tetragonal Ba2TaS2Se2 (I4/mmm) by DFT-HSE06 => volume 27 A^3/atom
monoclinic Y2CoGa3 (Cm) by r²SCAN+rVV10 => volume 19 A^3/atom
cubic LaYInZn (F-43m) by DFT-HSE06 => volume 27 A^3/atom
monoclinic TaNbGe3As (Cm) by DFT-r2SCAN => volume 18 A^3/atom
orthorhombic Ti2TaPd3Ge3 (Amm2) by DFT (LDA) => volume 15 A^3/atom
tetragonal cadmium indium sulfide (P-42m) by DFT (LDA) => volume 24 A^3/atom; vs measured: CdIn2S4 (Fd-3m): volume 22.48 Å³/atom (diffraction)
rhombohedral ZnHfO3 (R3c), +0.75% [1-100] uniaxial strain by CHGNet 0.3.0 (machine-learned potential) => volume 12 A^3/atom
monoclinic InGaPSb (P21/m) by PET-OMat-S (machine-learned potential) => volume 24 A^3/atom
orthorhombic CaPtPb2O6 (Cmmm), +1.5% [100] uniaxial strain by DFT-r2SCAN => volume 14 A^3/atom
tetragonal HfCoPt2 (P4/mmm) by DFT-r2SCAN => volume 15 A^3/atom
ScRhPtIn (I-4m2) by DFT-r2SCAN => volume 17 A^3/atom
rhombohedral HgZn4STe4 (R3m), -0.5% [1-100] uniaxial strain by r²SCAN+D3(BJ) => volume 27 A^3/atom
tetragonal YPd6Sb (P4/mmm) by r²SCAN+SOC => volume 17 A^3/atom
trigonal Zr2SSeTe2 (P3m1), +0.5% [11-20] uniaxial strain by vdW-DF3-opt2 => volume 27 A^3/atom
tetragonal K3In2Br5 (I4/mmm) by mBEEF => volume 37 A^3/atom
hexagonal ZnCu6Si (P-6m2) by DFT-r2SCAN => volume 12 A^3/atom
monoclinic TiTa2Nb2 (C2/m) by DFT-r2SCAN => volume 18 A^3/atom
rhombohedral Cd2Zn2SSe3 (R3m) by r²SCAN+D3(BJ)+SOC => volume 24 A^3/atom
Ti2TeSe5 (Pm) by rVV10 => volume 24 A^3/atom
rhombohedral magnesium cyanamide (R-3m) by DFT-r2SCAN => volume 11 A^3/atom
orthorhombic Ge2N2O (Cmc21) by DFT (LDA) => volume 14 A^3/atom; vs measured: volume 13.68 Å³/atom (diffraction)
In2Al3P3Sb2 (R3m) by DFT-PBEsol => volume 26 A^3/atom
orthorhombic Sc4As3S (Cmmm), -2% biaxial strain parallel to (001) by DFT-r2SCAN => volume 19 A^3/atom
Y2S3 (C2/c) by DFT (LDA) => volume 24 A^3/atom; vs measured: Y2S3 (P21/m): volume 23.57 Å³/atom (293 K, diffraction)
orthorhombic NaLi2S9 (Imm2) by DFT (LDA) => volume 18 A^3/atom
monoclinic In2BNP2 (Cm) by DFT-HSE06 => volume 17 A^3/atom
beta-molybdenum digermanide by OFR2 => volume 15 A^3/atom; vs measured: MoGe2 (Pnma): volume 15.65 Å³/atom (diffraction)
orthorhombic Ag2PbSiS2Se2 (Fmm2) by PET-OMAD-S (machine-learned potential) => volume 24 A^3/atom
tetragonal WPt4Al3 (P4/mmm) by DFT-r2SCAN => volume 15 A^3/atom
monoclinic SnSe2O6 (P21/c), -2.4% biaxial strain parallel to (100) by DFT-HSE06 => volume 15 A^3/atom
rhombohedral Zn2Pb3S3Se2 (R-3m) by DFT-PBEsol => volume 22 A^3/atom
hexagonal Ag2CoSn (P63/mmc) by DFT-PBEsol => volume 17 A^3/atom